| Formula | Symmetry | measured | Method | Theoretical band gap E_g [eV] |
|---|---|---|---|---|
| Fr₂MoF₆ | I4/mmm | - | r2SCAN+U | 2.02 |
| zinc-blende GaSb | - | band gap 0.7 eV (zincblende, 300 K) | GW (G₀W₀@r2SCAN) | 0.92 |